C28H14O6 (P21/c): theory against experiment

### Volume
| source | value | notes |
|---|---|---|
| expt. | 10.24 Å³/atom | diffraction |
| r2SCAN+D3(BJ) | 9.687 Å³/atom | calculated |
| SevenNet-0+D3(BJ) (machine-learned potential) | 9.67 Å³/atom | calculated |
| PET-OMAD-S+D3(BJ) (machine-learned potential) | 9.583 Å³/atom | calculated |
| rVV10 | 9.727 Å³/atom | calculated |